According to r2SCANh, Sn8CuSrBa6O24 [No. 38] has a formation enthalpy of -2.3 eV/atom. At the r2SCAN+rVV10 level, SnONH [No. 160] shows a volume of 11 A^3/atom. At the HSE06 level, VTaTh2N6 [No. 14] shows a calculated band gap Eg of 0.5 eV. Measurements on Fe0.75Co0.25 (alloy, Im-3m) find a saturation moment per atom of 2.45 μB (magnetization). According to r²SCAN, Fe3Co [P4/mmm] has a magnetic moment per atom of 2.5 μB/atom. At the r²SCAN level, Ag5Os4Re5Hf12 [No. 65] shows a volume of 18 A^3/atom. At the r²SCAN level, NbBaF6 [No. 12] shows a calculated density of 4.70 g/cm^3, an energy relative to the most stable decomposition products of 39 meV/atom and a cohesive energy of the solid of 5.38 eV/atom. At the HSE06 level, ZnCdMg14O16 [No. 123] shows a calculated Eg^SOC of 4.55 eV. At the r2SCAN+rVV10 level, the (10-1) surface of Tl3CdCl5 [C2/m] shows a valence band maximum below the vacuum level of 6.2 eV. According to r²SCAN, Cs3Sb4 [No. 63] has a volume of 49 A^3/atom. According to r²SCAN, Na2Ge3P3 [No. 12] has a shear modulus of elasticity of 21 GPa and a tensile modulus of 53 GPa. According to r²SCAN, SnLa2SrF4 [No. 166] has a calculated density of 5.45 g/cm^3, an energy relative to the most stable decomposition products of 131 meV/atom and a cohesive energy of the solid of 5.29 eV/atom. According to r²SCAN, Ca7Pb2Ge7F48 [R3] has a volume of 15 A^3/atom.